niobium trisulphide (NbS3) (#11), (1 0 -3) surface by r2SCAN+rVV10 (remark: perhaps lowered by a distortion) → surface energy σ 0.4 J m-2
Li2CuP (0001) surface (#194) by DFT-r2SCAN → work function φ 1.6 eV
Ga(OH)2Cl (#1) by DFT-r2SCAN → net magnetic moment μ 0.0 μ_B/atom
CsSc25Hf5Se32S16 (#10) by r2SCAN+rVV10 → V/N 26 Å³/atom
NaSn6Ge24MoTe32 (0 1 0) surface (#1) by r2SCAN+rVV10 → surface energy σ 0.4 J m-2
NaZrTi6N8 (Fm-3m), (100) surface by DFT-r2SCAN → surface energy σ 1.1 J m-2
BaIn2O4 (#227) by DFT-HSE06 → calculated energy gap 3.1 eV [experimental value: BaIn2O4 (monoclinic, P21/c): band gap = 2.8 eV (powder, diffuse reflectance)]
ditantalum carbide (Ta2C) (#194) by DFT-r2SCAN → net magnetic moment μ 0.0 μ_B/atom
La4Si4O13 (#2) by DFT-r2SCAN → density ρ 4.72 g/cm³, energy relative to competing phases 26 meV atom⁻¹, cohesive energy 6.80 eV/atom
Li4Al4AsSe6Br (#216) by r2SCAN+rVV10 → net magnetic moment μ 0.0 μ_B/atom
Al2WO6 (#162) by r2SCAN+U → formation enthalpy -2.8 eV/atom
SrMoN2 (10-11) surface (#194) by DFT-r2SCAN → surface energy σ 1.1 J m-2
MgZn8GeF20 (#8) by DFT-HSE06 → net magnetic moment μ 0.0 μ_B/atom
Y5Ni8Rh4 (#119) by DFT-PBEsol → V/N 16 Å³/atom
ThSb3N (P4/nmm) by DFT-PBEsol → formation enthalpy -0.7 eV/atom
AgCd3Pd(PO4)3 (1 1 0) surface (#15) by r2SCAN+rVV10 → E_vac − E_VBM 5.2 eV